zinc-blende ZnS (space group F-43m) ([001]–[110] shear strain: +4.5%) was studied in DFT (PBEsol), where its longitudinal sound velocity v<sub>l</sub> (polycrystalline) equals 5.450 km/s, its aggregate shear-wave velocity V<sub>S</sub> equals 2.856 km/s and its Debye temperature from elastic constants equals 355.6 K. In experiments on unstrained ZnS (F-43m), the longitudinal speed of sound is 5.4 km/s (from the elastic moduli and density). In experiments on unstrained ZnS (cubic, F-43m), the Debye temperature is 315 K (300 K). In experiments on unstrained ZnS (sphalerite, F-43m), the transverse speed of sound is 2.56 km/s (mean value for mineral).
Within MACE-MPA-0 (machine-learned potential), Pt<sub>2</sub>Al<sub>3</sub> (space group P-3m1) (under 20 GPa) is found to have a volume per atom of 14.7 Å3/atom.
TiNbRu2 (space group P4/mmm) was studied in r2SCAN meta-GGA, where its D<sub>calc</sub> equals 9.443 g/cm^3, its mean NN distance equals 2.674 Å, its unit-cell parameter a equals 3.090 Å, its cell parameter along the c axis equals 6.313 Å and its mean distance d<sub>avg</sub> of the 8 nearest atoms from the Nb site equals 2.742 Å.
Within r2SCAN meta-GGA, CuAl2-type AgIn<sub>2</sub> is found to have an electronic DOS in a window of about ±0.2 eV centered on the Fermi energy of 0.377 states/eV per atom.
Within DFT (PBEsol), 3C-SiC is found to have a G<sub>H</sub> of 187.9 GPa, an aggregate Young's modulus Y (VRH) of 439.1 GPa, a second-order elastic constant C<sub>11</sub> of 389.6 GPa, a second-order elastic constant C<sub>12</sub> of 136.7 GPa and a second-order elastic constant C<sub>44</sub> of 244.9 GPa. In experiments on it, the shear modulus is 192 GPa (zinc blende (3C, beta), quoted earlier experiment), the Young's modulus is 470 GPa (sphalerite), the C11 is 395 GPa, the C12 is 142 GPa (zinc blende (3C, beta), quoted earlier experiment) and the C44 is 256 GPa (zinc blende (3C, beta), quoted earlier experiment).
fluorite-type HgF<sub>2</sub> (under 6 GPa) was studied in PBE0@PBE, where its calculated smallest valence-to-conduction band gap at the same k-point equals 3.732 eV.
Within r2SCAN meta-GGA, hcp Os is found to have an intrinsic resistivity at 300 K of 7.3 micro-ohm cm. As measured, it has a resistivity of 9.5 μΩ cm (hcp, 273 K).
Within DFT (PBEsol), NiGa (space group R-3m) is found to have an electronic DOS in a window of about ±0.4 eV centered on the Fermi energy of 0.446 states/eV per atom and a highest Γ-point phonon frequency of the simulation cell of 225.2 1/cm.